## Mo3Cu (P2/m)
r2SCAN results
N(E) within ~0.2 eV of E_F: 0.714 states/eV per atom
⟨v_F⟩: 4.131 10⁵ m/s

## potassium azide (KN3) (R-3m)
HSE06 results
cell volume per atom: 20.9 A^3/atom
measured: KN3 (I4/mcm): volume = 16.62 Å³/atom (diffraction)

## TiTa2NbC4 (P4/mmm)
PBEsol results
enthalpy of formation: -0.77 eV per atom

## LiSnGaF6 (P312)
PET-MAD-S 1.6 (machine-learned potential) results
wavenumber of the lowest-lying optical phonon at the Brillouin zone centre (negative if imaginary): 87.74 cm⁻¹